DFT results

r2SCAN predicts that Li<sub>2</sub>SO<sub>4</sub>·H<sub>2</sub>O (No. 4) has a calculated band gap of 6.48 eV.
r2SCAN gives Ba3La2Ge3 (P63/mcm) a calculated band gap of 0.00 eV.
HSE06 predicts that Cs<sub>2</sub>Sn<sub>2</sub>BrCl<sub>5</sub> (No. 14) has a calculated band gap of 3.26 eV.
HSE06 gives HfSn<sub>2</sub>O<sub>4</sub> (No. 14) a calculated band gap of 2.67 eV.
HSE06 predicts that SmOAt (No. 129) (remark: 4f levels left out) has a calculated band gap of 3.84 eV.
r2SCAN+D4 gives Ge(SeO<sub>3</sub>)<sub>2</sub> (No. 205) a calculated band gap of 4.75 eV. In the lab, Ge(SeO3)2 (P21/c) shows a band gap of 5.27 eV (powder, optical diffuse reflectance).
HSE06 gives Cs<sub>2</sub>NiTe<sub>4</sub> (No. 63) a calculated band gap of 1.17 eV.
r2SCAN predicts that TlPo (No. 225) has a calculated band gap of 0.00 eV.
HSE06 gives PtHf<sub>2</sub>Se<sub>4</sub>S<sub>2</sub> (No. 164) a calculated band gap of 1.04 eV.
r2SCAN gives KSnP (No. 156) a calculated band gap of 1.22 eV.
HSE06 gives Hg3SO4 (C2) a calculated band gap of 2.31 eV.
r2SCAN predicts that LiMgIn<sub>2</sub> (No. 123) has a calculated band gap of 0.00 eV.
r2SCAN gives α-BeH<sub>2</sub> (No. 72) a calculated band gap of 6.00 eV.
HSE06 gives Lu<sub>2</sub>(CN<sub>2</sub>)Br<sub>4</sub> (No. 12) a calculated band gap of 4.34 eV.
r2SCAN+rVV10 predicts that TiB<sub>2</sub>O<sub>5</sub> (No. 38) has a calculated band gap of 2.99 eV.
r2SCAN gives Ga<sub>2</sub>O<sub>3</sub> (No. 31) a calculated band gap of 2.51 eV. As measured, Ga2O3 (phase not stated) has a band gap of 4.6 eV (probably optical gap).